DFT results

crystal	space group	system	method	result	expt.
EuAuAs₂	Cmce	-	PBE+U	lattice constant a 6.080 Å; lattice constant b 5.985 Å; lattice constant c 20.33 Å	-
ordered GeS₀.₅Te₀.₅	Pm	-	GGA-PBE	lattice constant a 4.376 Å; lattice constant b 4.005 Å; lattice constant c 6.019 Å; density 4.837 g/cm³; mean distance to the nearest neighbour 2.561 Å; β of the conventional cell 97.07 °	-
Ti₃NiSi₄	Pmc2₁	+0.5% biaxial strain in the (001) plane	GGA-PBE	lattice constant a 3.665 Å; lattice constant b 9.664 Å; lattice constant c 6.516 Å; density 4.527 g/cm³; mean distance to the nearest neighbour 2.445 Å; shortest distance from Si to its first shell of neighbours 2.387 Å	-
Pb₂HfTiO₆	Pmm2	-2% biaxial strain in the (001) plane	GGA-PBE	lattice constant a 3.973 Å; lattice constant b 7.851 Å; lattice constant c 4.523 Å; density 8.671 g/cm³; mean distance to the nearest neighbour 2.038 Å; shortest distance from O to its first shell of neighbours 1.756 Å	-
Pb₄SnSe₅	I4/mmm	-0.8% uniaxial strain along [001]	GGA-PBE	lattice constant a 4.380 Å; lattice constant c 30.70 Å; density 7.571 g/cm³; mean distance to the nearest neighbour 3.050 Å; shortest distance from Se to its first shell of neighbours 3.013 Å; longest distance from Se to its first shell of neighbours 3.114 Å	-
V₂O₅	I4/mmm	at 5 GPa	GGA-PBE	lattice constant a 4.954 Å; lattice constant c 8.584 Å; density 2.867 g/cm³; mean distance to the nearest neighbour 1.772 Å; mean distance from the V site to its 5 nearest neighbours 1.786 Å	V2O5 (orthorhombic, Pmmn) at ambient pressure: density 3.36 g/cm³
ordered Zr₀.₅Ti₀.₅O₂	I4̄m2	-	GGA-PBE	lattice constant a 3.919 Å; lattice constant c 10.26 Å; density 4.278 g/cm³; mean distance to the nearest neighbour 1.999 Å; shortest distance from Ti to its first shell of neighbours 1.987 Å; longest distance from Ti to its first shell of neighbours 1.996 Å	Zr0.5Ti0.5O2 (orthorhombic, Pbcn): density 5.15 g/cm³ (theoretical density from unit cell)
Zn₅S₃SeTe	Imm2	-	GGA-PBE	lattice constant a 4.006 Å; lattice constant b 4.006 Å; lattice constant c 28.13 Å; density 4.631 g/cm³; mean distance to the nearest neighbour 2.420 Å	-
CuI2	P4/mmm	-	PBE+D3(BJ)	lattice constant a 5.187 Å; lattice constant c 4.161 Å; density 4.707 g/cm³; mean distance to the nearest neighbour 2.594 Å	-
CdI2-type HfSe₂	-	+0.5% biaxial strain in the (0001) plane	PBE+D3(BJ)	lattice constant a 3.734 Å; lattice constant c 6.054 Å; density 7.641 g/cm³; mean distance to the nearest neighbour 2.673 Å; shortest distance from Hf to its first shell of neighbours 2.673 Å; longest distance from Hf to its first shell of neighbours 2.673 Å	unstrained HfSe2 (1T, P-3m1): a = 3.74, c = 6.14 Å; unstrained HfSe2 (P-3m1): density 7.46 g/cm³
MgInAlO4	R3m	-	GGA-PBEsol	lattice constant a 3.285 Å; lattice constant c 25.17 Å; density 4.873 g/cm³; mean distance to the nearest neighbour 1.944 Å; shortest distance from O to its first shell of neighbours 1.858 Å; longest distance from O to its first shell of neighbours 2.179 Å	-
Mg₃Na₂P₂S	P4/mmm	-1.6% biaxial strain in the (001) plane	GGA-PBEsol	lattice constant a 3.785 Å; lattice constant c 10.20 Å; density 2.418 g/cm³; mean distance to the nearest neighbour 2.592 Å; shortest distance from Na to its first shell of neighbours 2.677 Å; longest distance from Na to its first shell of neighbours 3.280 Å	-
Hf₂Zr₂SnO₁₀	R3̄m	-	GGA-PBEsol	lattice constant a 3.559 Å; lattice constant c 44.32 Å; density 8.383 g/cm³; mean distance to the nearest neighbour 2.185 Å	-
Ge₂Si	I4̄m2	-	r²SCAN	lattice constant a 3.954 Å; lattice constant c 16.72 Å; density 4.405 g/cm³; mean distance to the nearest neighbour 2.412 Å; shortest distance from Ge to its first shell of neighbours 2.404 Å; longest distance from Ge to its first shell of neighbours 2.443 Å	-
Cu₃PAs	Pmm2	-	GGA-PBEsol	lattice constant a 3.749 Å; lattice constant b 3.875 Å; lattice constant c 5.468 Å; density 6.200 g/cm³; mean distance to the nearest neighbour 2.305 Å	-
Sr2HfTiO6	Fm-3m	-	GGA-PBEsol	lattice constant a 7.994 Å; density 6.471 g/cm³; mean distance to the nearest neighbour 2.133 Å; shortest distance from Sr to its first shell of neighbours 2.827 Å; longest distance from Sr to its first shell of neighbours 2.827 Å	-
SnSeTe	P6₃mc	at 1 GPa	PBE+D3(BJ)	lattice constant a 3.942 Å; lattice constant c 11.89 Å; density 6.749 g/cm³; mean distance to the nearest neighbour 2.908 Å; shortest distance from Se to its first shell of neighbours 2.863 Å; longest distance from Se to its first shell of neighbours 3.207 Å	-
4H-Ge	P6₃/mmc	+1.2% biaxial strain in the (0001) plane	GGA-PBE	lattice constant a 4.122 Å; lattice constant c 13.28 Å; density 4.936 g/cm³; mean distance to the nearest neighbour 2.504 Å; shortest distance from Ge to its first shell of neighbours 2.493 Å; longest distance from Ge to its first shell of neighbours 2.519 Å	unstrained Ge (4-layer polytype, P63/mmc): a = 3.99, c = 13.107 Å (powder X-ray diffraction refinement); unstrained Ge (diamond, Fd-3m): density 5.3267 g/cm³ (300 K)
Nb₃WO₈	Immm	at 5 GPa	GGA-PBEsol	lattice constant a 5.619 Å; lattice constant b 6.930 Å; lattice constant c 6.951 Å; density 7.246 g/cm³; mean distance to the nearest neighbour 1.984 Å; shortest distance from Nb to its first shell of neighbours 1.981 Å	-
NbTiSiGe	Pmmm	at 2.5 GPa	GGA-PBE	lattice constant a 3.621 Å; lattice constant b 3.789 Å; lattice constant c 4.579 Å; density 6.383 g/cm³; mean distance to the nearest neighbour 2.620 Å; shortest distance from Ti to its first shell of neighbours 2.620 Å	-
ordered GeS₀.₁₂₅Se₀.₈₇₅	Pm	-2.4% biaxial strain in the (001) plane	rev-vdW-DF2	lattice constant a 4.287 Å; lattice constant b 7.543 Å; lattice constant c 11.06 Å; density 5.414 g/cm³; mean distance to the nearest neighbour 2.548 Å; shortest distance from S to its first shell of neighbours 2.458 Å	-
Be8ErV4	I4/mmm	-	GGA-PBE	lattice constant a 8.658 Å; lattice constant c 4.279 Å	-
MgZnO2	P3m1	-1.5% biaxial strain in the (11-20) plane	GGA-PBE	lattice constant a 3.276 Å; lattice constant c 5.130 Å; density 4.175 g/cm³; mean distance to the nearest neighbour 1.986 Å; shortest distance from O to its first shell of neighbours 1.975 Å; longest distance from O to its first shell of neighbours 2.002 Å	-
Sr₃CdF₈	Pm3̄m	-	GGA-PBE	lattice constant a 5.766 Å; density 4.567 g/cm³; mean distance to the nearest neighbour 2.458 Å	-